Simulation summary

When Lu replacing Hf in HfS$_{3}$ [#11] (1-in-8 replacement) is calculated with HSE06+D3(BJ), the theoretical widest band gap in the vicinity of the Fermi level is 1.745 eV and the theoretical occupied-unoccupied gap is 0.000 eV. Experimentally, undoped HfS3 (P21/m) has a band gap of 1.95 eV.